Computed values

## ordered Sc0.75In0.25N [Cmmm]
DD-PBE0 results
calculated largest spacing between adjacent energy levels near the Fermi level: 1.447 eV
calculated highest occupied to lowest unoccupied eigenvalue gap: 1.447 eV

## ordered ScOCl0.5Br0.5, tellurium on the bromine site (Te(Br)) in a sheet, sublattice concentration 1/4
HSEsol results
calculated largest spacing between adjacent energy levels near the Fermi level: 1.818 eV
calculated highest occupied to lowest unoccupied eigenvalue gap: 1.078 eV
net magnetic moment of the simulation cell (spin only): 1 μ_B
maximum atom-resolved spin moment: 0.590 μ_B

## Ge7S2Te5 [Cm], neutral Ge vacancy (site 1 of 7), 56-atom cell
DFT-HSE06 results
calculated largest spacing between adjacent energy levels near the Fermi level: 0.652 eV
calculated highest occupied to lowest unoccupied eigenvalue gap: 0.000 eV

## chalcopyrite AlAgTe2, gallium on the aluminum site (Ga(Al)), sublattice concentration 1/8
DFT-HSE06 results
calculated largest spacing between adjacent energy levels near the Fermi level: 1.905 eV
calculated highest occupied to lowest unoccupied eigenvalue gap: 1.905 eV
lab value: undoped AlAgTe2 (I-42d): band gap 2.27 eV (300 K, room-temperature measurement quoted from Tell et al.)

## FeCuI4 [C2], cadmium on the iron site (Cd(Fe)), sublattice concentration 1/6
DFT-r2SCAN results
calculated largest spacing between adjacent energy levels near the Fermi level: 0.702 eV
calculated highest occupied to lowest unoccupied eigenvalue gap: 0.000 eV

## BeLi2SiTe4 [I-4], cobalt on the lithium site (Co(Li)) (site 1 of 2), sublattice concentration 1/8
optB86b-vdW results
remark: doubtful
calculated largest spacing between adjacent energy levels near the Fermi level: 0.408 eV

## ordered Ga0.25Al0.75N [P-4m2], neutral aluminum vacancy (V(Al)) (site 2 of 2), 32 atoms per supercell
DD-PBE0 results
remark: doubtful
calculated largest spacing between adjacent energy levels near the Fermi level: 1.954 eV
lab value: Ga0.25Al0.75N (alloy, P63mc): band gap 5.2 eV (film, doped, 295 K, photoluminescence)

## Al3P2Sb [P-4m2]
PBE0-1/3 results
calculated largest spacing between adjacent energy levels near the Fermi level: 2.393 eV
calculated highest occupied to lowest unoccupied eigenvalue gap: 2.393 eV

## MnVCa2O7 [Cm], neutral oxygen vacancy (Vac(O)) (site 2 of 5), 33 atoms per supercell
DFT-PBEsol results
remark: doubtful
calculated largest spacing between adjacent energy levels near the Fermi level: 1.239 eV

## CsNaHgTe2 [C2/m]
DFT-HSE06 results
calculated largest spacing between adjacent energy levels near the Fermi level: 2.434 eV
calculated highest occupied to lowest unoccupied eigenvalue gap: 2.434 eV

## GaCaLiF6 [P312]
DFT-r2SCAN results
calculated largest spacing between adjacent energy levels near the Fermi level: 7.661 eV
calculated highest occupied to lowest unoccupied eigenvalue gap: 7.661 eV

## ordered Sc0.125In0.75Ga0.125N [C2/m]
DFT-HSE06 results
calculated largest spacing between adjacent energy levels near the Fermi level: 1.304 eV
calculated highest occupied to lowest unoccupied eigenvalue gap: 1.304 eV

## TeI4 [P-1], selenium on the tellurium site (Se(Te)), sublattice concentration 1/6
DD-PBE0 results
calculated largest spacing between adjacent energy levels near the Fermi level: 1.645 eV
calculated highest occupied to lowest unoccupied eigenvalue gap: 1.645 eV

## Ga4CaO7 [C2/c], phosphorus on the oxygen site (P(O)) (site 1 of 4), sublattice concentration 1/14
DD-r2SCANH results
remark: doubtful: the k-mesh, or the interpolation on it, may be too coarse
calculated largest spacing between adjacent energy levels near the Fermi level: 1.023 eV
net magnetic moment of the simulation cell (spin only): 0.000 μ_B
maximum atom-resolved spin moment: 0.000 μ_B

## In2Li2SiS6 [Cc], neutral indium-on-lithium antisite defect (In(Li)) (site 2 of 2), 44 atoms per supercell
MS-PBEl results
remark: doubtful
calculated largest spacing between adjacent energy levels near the Fermi level: 1.276 eV
lab value: undoped In2Li2SiS6 (Cc): band gap 3.61 eV (powder)

## NaH3N2C2O3 [P2_1/m], phosphorus on the oxygen site (P(O)) (site 1 of 3), sublattice concentration 1/12
r2SCAN+D4 results
calculated largest spacing between adjacent energy levels near the Fermi level: 1.007 eV
calculated highest occupied to lowest unoccupied eigenvalue gap: 1.007 eV

## ordered ZnS0.25Se0.5Te0.25 [Amm2]
DFT-r2SCAN results
calculated largest spacing between adjacent energy levels near the Fermi level: 1.120 eV
calculated highest occupied to lowest unoccupied eigenvalue gap: 1.120 eV

## ordered Ge0.75Si0.25 [Pmmn], tin on the silicon site (Sn(Si)), 25% Sn-doped
DFT-HSE06 results
calculated largest spacing between adjacent energy levels near the Fermi level: 0.609 eV
calculated highest occupied to lowest unoccupied eigenvalue gap: 0.609 eV

## Al2Ge2O7 [P2_1/m], neutral aluminum-on-germanium antisite defect (Al(Ge)) (site 1 of 2), 44 atoms per supercell
DFT-HSE06 results
calculated largest spacing between adjacent energy levels near the Fermi level: 2.522 eV
calculated highest occupied to lowest unoccupied eigenvalue gap: 2.514 eV
net magnetic moment of the simulation cell (spin only): 1 μ_B
maximum atom-resolved spin moment: 0.449 μ_B

## Al2Sr3O6 [I4/mmm], sulfur on the oxygen site (S(O)) (next to 2 Al), sublattice concentration 1/24
DFT-PBEsol results
calculated largest spacing between adjacent energy levels near the Fermi level: 1.468 eV
calculated highest occupied to lowest unoccupied eigenvalue gap: 1.468 eV
lab value: undoped Al2Sr3O6 (Pa-3): band gap 6.3 eV

## KCrC4H4O10 [C2/m], neutral interstitial chromium (Cr(i)), 40 atoms per supercell
GW (G0W0@r2SCAN) results
calculated largest spacing between adjacent energy levels near the Fermi level: 3.335 eV
calculated highest occupied to lowest unoccupied eigenvalue gap: 3.335 eV

## Cd2MgSSe2 [Immm], neutral magnesium vacancy (V(Mg)), 30 atoms per supercell
r2SCAN+D4 results
calculated largest spacing between adjacent energy levels near the Fermi level: 0.987 eV
calculated highest occupied to lowest unoccupied eigenvalue gap: 0.000 eV

## Cs3RbS2 [P-4m2], Se substituting for S, 1 in 16
DD-r2SCANH results
calculated largest spacing between adjacent energy levels near the Fermi level: 3.952 eV
calculated highest occupied to lowest unoccupied eigenvalue gap: 3.952 eV

## Sr3RaS4 [Cmmm], neutral radium vacancy (V(Ra)), 32 atoms per supercell
r2SCAN0 results
calculated largest spacing between adjacent energy levels near the Fermi level: 3.271 eV
calculated highest occupied to lowest unoccupied eigenvalue gap: 0.713 eV
net magnetic moment of the simulation cell (spin only): 2 μ_B
maximum atom-resolved spin moment: 0.405 μ_B

## hexagonal InGaO3 [P63/mmc], B substituting for Ga, 1 in 6
GW (G0W0@r2SCAN) results
remark: doubtful
calculated largest spacing between adjacent energy levels near the Fermi level: 2.680 eV
lab value: undoped InGaO3 (β-Ga2O3 type, C2/m): band gap 3.3 eV (approximate)

## ordered Mg0.5Cd0.5S0.5Te0.5 [I2_12_12_1], chlorine on the sulfur site (Cl(S)), sublattice concentration 1/8
mBEEF results
calculated largest spacing between adjacent energy levels near the Fermi level: 1.881 eV
calculated highest occupied to lowest unoccupied eigenvalue gap: 0.000 eV

## Na2NiSnO4 [P2/m], neutral Na vacancy (site 2 of 2), 32-atom cell
DFT-HSE06 results
calculated largest spacing between adjacent energy levels near the Fermi level: 2.280 eV
calculated highest occupied to lowest unoccupied eigenvalue gap: 0.000 eV
net magnetic moment of the simulation cell (spin only): 7 μ_B
maximum atom-resolved spin moment: 1.698 μ_B

## CaMgPO4F [C2/c], neutral F vacancy, 32-atom cell
HISS results
calculated largest spacing between adjacent energy levels near the Fermi level: 4.654 eV
calculated highest occupied to lowest unoccupied eigenvalue gap: 2.502 eV
net magnetic moment of the simulation cell (spin only): 1 μ_B
maximum atom-resolved spin moment: 0.047 μ_B

## TlCdF2Cl [P4mm]
evGW0@r2SCAN results
calculated largest spacing between adjacent energy levels near the Fermi level: 5.117 eV
calculated highest occupied to lowest unoccupied eigenvalue gap: 5.117 eV

## alpha-V2Zn3O8, iridium on the zinc site (Ir(Zn)) (site 2 of 2), sublattice concentration 1/6
DFT-r2SCAN results
calculated largest spacing between adjacent energy levels near the Fermi level: 1.310 eV
calculated highest occupied to lowest unoccupied eigenvalue gap: 0.000 eV
lab value: undoped V2Zn3O8 (Cmce): band gap 2.96 eV (powder, UV-vis absorption edge with integrating sphere)

## AuRbI4O12 [C2], neutral interstitial oxygen (O(i)), 36 atoms per supercell
DFT-HSE06 results
calculated largest spacing between adjacent energy levels near the Fermi level: 2.882 eV
calculated highest occupied to lowest unoccupied eigenvalue gap: 2.882 eV
lab value: undoped AuRbI4O12 (C2): band gap 2.5 eV

## CuYSrSe3 [Cmcm], manganese on the copper site (Mn(Cu)), sublattice concentration 1/6
DFT-HSE06 results
remark: doubtful: the moment doesn't fit the electron count, so bands are partly filled on this k-mesh
calculated largest spacing between adjacent energy levels near the Fermi level: 1.706 eV
calculated highest occupied to lowest unoccupied eigenvalue gap: 0.000 eV
net magnetic moment of the simulation cell (spin only): 4.988 μ_B
maximum atom-resolved spin moment: 4.355 μ_B